{"compound": "monoclinic MgZnO₂", "space_group": "Cm", "system": "N dopant on an O site (site 5 of 6), 8.33% N-doped", "method": "PBE0@PBE", "remark": "doubtful", "calculated widest DOS gap near the Fermi level EF [eV]": 2.569, "measured": "Mg0.5Zn0.5O (alloy): band gap = 4.5 eV (film, metastable solid solution)"}
{"compound": "orthorhombic TiPtSi", "space_group": "Pnma", "system": "(010) face, 5.7 Å thin film", "method": "optB88-vdW", "remark": "doubtful: it includes the strain energy of another functional's geometry", "surface energy σ [J/m²]": 2.43}
{"compound": "α-aluminum(III) oxide", "method": "WC", "calculated lowest direct band-gap energy E_dir [eV]": 6.014, "measured": "band gap = 8.75 eV (α, corundum)"}
{"compound": "monoclinic germanium(IV) oxide (GeO₂)", "space_group": "C2/m", "system": "(001) face, 6.4 Å thin film", "method": "DFT (PBE)", "calculated energy gap [eV]": 1.78, "measured": "bulk GeO2 (rutile, P42/mnm): band gap = 4.68 eV (10 K, optical absorption)"}